Compound, Space group, Case, Method, Remark, Result, observed
antifluorite potassium telluride, -, -, r²SCAN+rVV10, -, energy required to separate the solid into free neutral atoms 2.65 eV/atom, cohesive energy 2.52 eV per atom (heats of formation)
cesium tetrachloromercurate (Cs2HgCl4), Pnma, -, SCAN, -, mean atomic volume 35.6 A^3/atom, volume 35.38 Å³/atom (diffraction)
pyrite-type rhodium diselenide, -, -, r2SCAN, -, a-axis lattice constant 6.049 angstrom, a = 5.964 Å (C2)
cubic strontium titanate, Pm-3m, -, r²SCAN0, the highest of several, ωLO(Γ) 807 cm^-1, -
NaCrSi2O6, C2/c, -, vdW-DF2, -, Cr spin moment 2.38 Bohr magnetons, ordered moment 2.3 μB (for Cr)
beta-magnesium molybdate, -, -, r2SCAN, -, mean atomic volume 13.4 A^3/atom, "volume 13.23 Å³/atom (293 K, diffraction)"
B2 RhGa, -, -, PBE, -, mean atomic volume 14.0 A^3/atom, volume 13.55 Å³/atom (diffraction)
LiYF4, I41/a, -, RPBE, -, calculated E_gap 7.99 eV, band gap 10.0 eV (scheelite)
chalcopyrite copper indium diselenide, -, -, PBE, -, a-axis lattice constant 5.870 angstrom; unit-cell edge length c 11.815 angstrom, "a = 5.773, c = 11.55 Å"
Ba2CoWO6, Fm-3m, -, LDA, -, a-axis lattice constant 7.928 angstrom, a = 8.108 Å (diffraction)
NbMn2, P63/mmc, -, BLYP, -, mean atomic volume 13.8 A^3/atom, -
3C-silicon carbide, F-43m, on the r2SCAN structure, "r²SCAN with independent particles and HSE06's gap, at 589 nm", -, refractive index n 2.54; Δn 0.000, "refractive index 2.65 (cubic, at 589 nm); SiC (hexagonal (synthetic moissanite), P63mc): size of the birefringence 0.043 (single crystal, at 589 nm)"
Ca2Mg5Si8O22(OH)2, C2/m, -, RPBE, -, static k value 7.3, static permittivity 7.6 (tremolite)
CuHg(SeO3)2, P21/c, -, PBEsol, in its own antiferromagnetic order, total magnetic moment per atom 0.00 μB per atom, -
Bi6Cu3S10I, Pnma, -, rev-vdW-DF2, -, mean atomic volume 23.9 A^3/atom, "volume 23.98 Å³/atom (296 K, diffraction)"
Mn3Sn, P63/mmc, -, HSE06, -, elastic modulus C33 109 GPa; elastic modulus C44 37.7 GPa; elastic modulus C66 38.1 GPa, "C33 165.3 GPa (hexagonal kagome, antiferromagnetic, single crystal, 300 K, resonant ultrasound spectroscopy), C44 52 GPa (hexagonal kagome, antiferromagnetic, single crystal, 300 K, resonant ultrasound spectroscopy), C66 50.8 GPa (hexagonal kagome, antiferromagnetic, single crystal, 300 K, resonant ultrasound spectroscopy)"
YAP (yttrium orthoaluminate), -, -, PBE, -, optical permittivity ε_opt 4.12, "electronic permittivity 3.625 (orthorhombic distorted perovskite (Pbnm), single crystal, along b, 300 K, spectroscopic ellipsometry)"
MoOCl2, C2/m, -, PBE, -, a-axis lattice constant 15.287 angstrom; lattice parameter b 3.781 angstrom; unit-cell edge length c 6.570 angstrom; β angle 106.83 degrees, "a = 12.721, b = 3.755, c = 6.524 Å (monoclinic NbOCl2-type layered, on the paper's own axes)"
rhombohedral boron carbide, -, -, r²SCANh, -, shear modulus of a randomly oriented polycrystal 193 GPa; orientation-averaged Young's modulus 455 GPa; effective isotropic Poisson ratio 0.181; elastic modulus C11 532 GPa; elastic modulus C12 114 GPa; elastic modulus C13 72.7 GPa, "shear modulus 193 GPa (polycrystal, 295 K, ultrasonic pulse-echo overlap), Young's modulus 450 GPa (technical ceramic), Poisson's ratio 0.17 (ceramic, hot pressed)"
A15 Cr3Ir, -, -, r²SCAN+rVV10, -, mean atomic volume 12.9 A^3/atom, volume 12.85 Å³/atom (diffraction)
AlB2-type manganese diboride, -, -, AM05, -, formation energy per atom -0.36 eV/atom, formation enthalpy -94.2 kJ/mol (298 K)
chromium germanium carbide MAX phase, -, -, r2SCAN, -, bulk modulus B0 93 GPa, bulk modulus 182 GPa (MAX phase)
rock-salt thorium monocarbide, Fm-3m, -, rVV10, -, formation energy per atom -0.30 eV/atom, "formation enthalpy -125.6 kJ/mol, or -0.6509 eV/atom (298 K)"
Rb2Cu2TiS4, P42/mcm, -, r²SCAN+rVV10, -, energy required to separate the solid into free neutral atoms 4.26 eV/atom, -